AuAl (P63/mcm)
functional: r²SCAN
formation energy: -0.34 eV/atom
measured: AuAl (phase not stated): formation enthalpy -77.4 kJ/mol (assumed ordered)

Y$_2$Pd$_5$PtSi (Cm, monoclinic)
functional: AM05
remark: doubtful: it includes the strain energy of another functional's geometry
formation energy: -0.93 eV/atom

CrRh$_2$ (P$\bar{6}$2m, hexagonal)
functional: GGA-PBEsol
formation energy: -0.09 eV/atom

Li3BiO4 (I-43m)
functional: LDA
remark: doubtful: it includes the strain energy of another functional's geometry
formation energy: -1.75 eV/atom

SrPb$_3$O$_4$ (Pm$\bar{3}$m, cubic)
functional: r²SCAN
formation energy: -1.53 eV/atom

IrPtPd$_4$Ge$_8$ (P$\bar{1}$, triclinic)
functional: GGA-PBEsol
formation energy: -0.38 eV/atom

NbRhAs$_2$ (Pnma, orthorhombic)
functional: GGA-PBEsol
formation energy: -0.64 eV/atom

BiSb$_2$GaTe$_6$ (Cm, monoclinic)
functional: PET-MAD-S 1.6 (machine-learned potential)
remark: doubtful: it includes the strain energy of another functional's geometry
formation energy: -0.20 eV/atom

Pb$_5$SSe$_2$Te$_2$ (C2/m, monoclinic)
functional: optPBE-vdW
remark: doubtful: it includes the strain energy of another functional's geometry
formation energy: -0.54 eV/atom

Y$_3$Ir$_2$RhZn$_3$ (P$\bar{6}$2m, hexagonal)
functional: revTPSS
remark: doubtful: it includes the strain energy of another functional's geometry
formation energy: -0.63 eV/atom

Sc$_3$Ir$_2$Sn (P4/mmm, tetragonal)
functional: GGA-PBEsol
formation energy: -0.89 eV/atom

Cs$_2$SO$_3$ (P$\bar{3}$m1, trigonal)
functional: HSE06
formation energy: -1.78 eV/atom
measured: Cs2SO3 (phase not stated): formation enthalpy -1134.7 kJ/mol (single crystal, 298 K)

ZrNi$_3$Zn$_2$ (P$\bar{3}$m1, trigonal)
functional: MACE-MPA-0 (machine-learned potential)
formation energy: -0.32 eV/atom

B2PSb (R3m)
functional: GGA-PBEsol
formation energy: 0.13 eV/atom

Y$_2$Rh$_2$Zn (Immm, orthorhombic)
functional: r²SCAN
formation energy: -0.83 eV/atom

CsKLi$_2$TiSe$_4$ (P2, monoclinic)
functional: LDA
remark: doubtful: it includes the strain energy of another functional's geometry
formation energy: -1.27 eV/atom

NbRhAs (Pnma)
functional: PET-MAD-S 1.6 (machine-learned potential)
formation energy: -0.69 eV/atom

CaTlInPbBr$_6$ (R3, rhombohedral)
functional: LDA
remark: doubtful: it includes the strain energy of another functional's geometry
formation energy: -1.35 eV/atom

Hg$_4$ZnSe$_4$Te (Imm2, orthorhombic)
functional: PBEsol+D3(BJ)
remark: doubtful: it includes the strain energy of another functional's geometry
formation energy: -0.17 eV/atom

NbCoSi (P-62m)
functional: optB88-vdW
remark: doubtful: it includes the strain energy of another functional's geometry
formation energy: -0.55 eV/atom

In$_2$Al$_5$GaTeSe$_3$S$_4$ (Cm, monoclinic)
functional: r2SCAN+D3(BJ)
formation energy: -0.78 eV/atom

TaAu2Cu (P4mm)
functional: r²SCAN
formation energy: -0.01 eV/atom

Ag6Ga4Al2Se5S7 (P1)
functional: PET-OMat-S+D3(BJ) (machine-learned potential)
formation energy: -0.57 eV/atom

WS$_2$ (Pmn2$_1$, orthorhombic)
functional: vdW-DF2
remark: doubtful: it includes the strain energy of another functional's geometry
formation energy: -0.69 eV/atom
measured: WS2 (P63/mmc): formation enthalpy -259.4 kJ/mol (thermochemical tables)

Zn3V2O8 (Cmce)
functional: LDA
remark: doubtful: it includes the strain energy of another functional's geometry
formation energy: -2.22 eV/atom

LuCuCoAsP (C222$_1$, orthorhombic)
functional: r²SCAN
formation energy: -0.64 eV/atom

NbW$_4$Mo (C2/m, monoclinic)
functional: r²SCAN
formation energy: -0.05 eV/atom

RuSn$_3$Pb$_5$ (Amm2, orthorhombic)
functional: LDA
remark: doubtful: it includes the strain energy of another functional's geometry
formation energy: 0.06 eV/atom

La$_4$RhIn (C2/c, monoclinic)
functional: r²SCAN
formation energy: -0.51 eV/atom

BaSrGa4Te8 (C222)
functional: GGA-PBEsol
formation energy: -0.74 eV/atom

NiSn4 (P4/nbm)
functional: HSE06
remark: doubtful: it includes the strain energy of another functional's geometry
formation energy: -0.05 eV/atom

Fe$_6$ZrGe$_4$ (R$\bar{3}$m, rhombohedral)
functional: r²SCAN
remark: not the ground state
formation energy: -0.22 eV/atom